Within PBEsol, Rb2Sc2SnSe5 in P21/m (compare: mixture) is found to have a volume in PBEsol of 30.44 Å³ per atom and a formation energy in PBEsol of -1.347 eV per atom. Within r2SCAN, ScOsGa<sub>2</sub> intermetallic in P4/mmm is found to have a net magnetic moment of 0.14 μB/atom. Within r2SCAN, cubic Tl2AgGaF6 in Fm-3m, cubic is found to have a volume of 15.9 Å³/atom. the cesium calcium ytterbium chloride Cs<sub>2</sub>CaYbCl<sub>6</sub> in Fm-3m was studied in r2SCAN+rVV10, where its density equals 3.72 g/cm³, its energy above competing phases equals 0 meV/atom and its cohesive energy equals 4.04 eV/atom. CuAs<sub>2</sub>F<sub>7</sub> in Cm was studied in r2SCAN+rVV10, where its volume equals 14.9 Å³/atom. Within PBEsol+DMFT at 600 K, the lithium nickel gallium oxide Li<sub>2</sub>NiGaO<sub>4</sub> in P-1 (double counting: following, kelvin: 600) is found to have a magnetic ions' share of the states at the poorer edge of that gap of 46 %. Within r2SCAN, the hafnium vanadium carbide Hf<sub>2</sub>V<sub>2</sub>C<sub>3</sub> in C2/m is found to have a density of 9.72 g/cm³, an energy above competing phases of 21 meV/atom, a cohesive energy of 7.26 eV/atom and a states at Fermi level of 0.369 per eV per atom. Within r2SCAN+rVV10, the thallium indium telluride Tl<sub>4</sub>InTe<sub>3</sub> in I4/mcm is found to have a formation energy of -0.35 eV/atom. Within PBE, the potassium calcium telluride K<sub>2</sub>CaTe<sub>2</sub> in Ibam is found to have a calculated least direct gap of 2.43 eV. Within PBE, KNiP3O9 in R3 is found to have a density of 2.60 g/cm³, an energy above competing phases of -59 meV/atom and a cohesive energy of 5.15 eV/atom. the potassium manganese phosphide KMn<sub>2</sub>P<sub>2</sub> in I4/mmm was studied in r2SCAN, where its density equals 3.35 g/cm³, its energy above competing phases equals -36 meV/atom, its cohesive energy equals 3.49 eV/atom and its states at Fermi level equals 0.33 per eV per atom. Within r2SCAN, the calcium zinc antimonide CaZn<sub>2</sub>Sb<sub>2</sub> in P-3m1 is found to have a calculated band gap of 0.13 eV. Experiment gives it a band gap of 0.26 eV (polycrystal, thermal gap from the Seebeck maximum). Lu2ScTl3 in Cmmm was studied in r2SCAN, where its largest atomic moment equals 0.48 μB, its magnetisation equals 0.00 T, its size of the spin polarisation at Fermi level equals 0.0 % and its lead of parallel spins over the best other order equals -11.5 meV per magnetic atom. Na4SrSI4 in P4/nmm was studied in HSE06, where its calculated least direct gap equals 3.95 eV. Within r2SCAN, GdCuGe in P-6m2 is found to have a net magnetic moment of 2.46 μB/atom. LuOF in Imma was studied in r2SCAN, where its density equals 7.06 g/cm³ and its cohesive energy equals 6.61 eV/atom. Within r2SCAN+U, the thallium manganese iodide Tl<sub>3</sub>MnI<sub>5</sub> in I4/mcm is found to have a largest atomic moment of 4.51 μB, a magnetisation of 0.00 T and a lead of parallel spins over the best other order of -1 meV per magnetic atom. the tantalum oxide Ta<sub>5</sub>O<sub>7</sub> in I-4m2 was studied in r2SCAN, where its centre of the filled O p states equals -6.67 eV. Within PBE, Lu<sub>2</sub>TeO<sub>6</sub> in P2<sub>1</sub>2<sub>1</sub>2 is found to have a density of 7.79 g/cm³, an energy above competing phases of 17 meV/atom and a cohesive energy of 5.74 eV/atom. TlMnCrI6 in P-31c was studied in r2SCAN+U+rVV10, where its largest atomic moment equals 4.61 μB, its magnetisation equals 0.29 T and its lead of parallel spins over the best other order equals 22.1 meV per magnetic atom. Within r2SCAN, LiZnPO4 in Pna21 is found to have a net magnetic moment of 0.00 μB/atom. Within r2SCAN, the potassium lanthanum manganese oxide K<sub>2</sub>La<sub>2</sub>MnO<sub>5</sub> in R3m is found to have a volume of 17.5 Å³/atom. BaCdAu<sub>2</sub>(CN)<sub>6</sub> in C2/m was studied in r2SCAN, where its formation energy equals 0.11 eV/atom. Within r2SCAN, the cesium sodium tin telluride CsNaSnTe<sub>2</sub> in I-4m2 is found to have a volume of 41.4 Å³/atom.